Calculated properties

When SnZrS3Te (space group P3m1) is calculated with PET-OMAD-S (machine-learned potential) (remark: doubtful: it includes the strain energy of another functional's geometry), the ΔEf is -0.88 eV/atom. We ran DFT (r2SCAN) on Nd2CuO4 (space group I4/mmm, no. 139) and found that its volume per atom is 13.2 Å^3/atom. When it is measured, the volume is 13.53 Å³/atom (diffraction). When Hf3Ge2 (space group P4/mbm, no. 127) is calculated with HSE03+SOC, the computed E_gap is 0.00 eV. In experiments on it, the band gap is 0 eV (metallic, no gap). We ran PBEsol+D3 on C16F8I2 (space group P21/c, no. 14) (under an applied pressure of 8 GPa) and found that its directional harmonic mean hole mass ⟨1/mh*⟩⁻¹ is 1.603 mₑ. We ran DFT-PBEsol on NaLiCoS2 (space group Cm, no. 8) and found that its vt (polycrystal) is 3.000 km/s and its Debye characteristic temperature from elastic data is 388.9 K. When AgAuB2O4 (space group C2, no. 5) is calculated with HSE06+D3, the computed direct band gap is 3.744 eV. We ran DFT (LDA) on Zr6RuCd2 (space group P-62m, no. 189) and found that its computed E_gap is 0.00 eV. When Mo4Ru6CoNi (space group Cm, no. 8) ([001] axis strained uniaxially by +1.5%) is calculated with HISS, the computed E_gap is 0.00 eV. We ran PET-OMat-S (machine-learned potential) on Ca2CoRh3 (space group R-3m, no. 166) and found that its ΔEf is -0.30 eV/atom. We ran hybrid DFT (HSE06) on SrNiSO6 (space group P312, no. 149) (+1% equibiaxial strain in (0001)) and found that its computed direct band gap is 3.017 eV, its directional harmonic mean hole mass ⟨1/mh*⟩⁻¹ is 3.054 mₑ, its energy difference ΔE with respect to the unstrained lattice is 2.259 meV/atom and its average in-plane stress (σxx + σyy)/2 (tensile > 0) is 3.458 GPa. When PbRhF6 (space group R-3m, no. 166) (in the BaRhF6 lattice) is calculated with AM05 (remark: doubtful: the smearing may have much effect on the result), the magnetic moment is 0.11 μ_B/atom. We ran DFT (LDA) on SbP5 (space group Cm, no. 8) ((001) in-plane biaxial strain of -4.5%, no out-of-plane cell relaxation) and found that its electronic density of states near the Fermi level (within about 0.2 eV) is 0.243 states/eV per atom.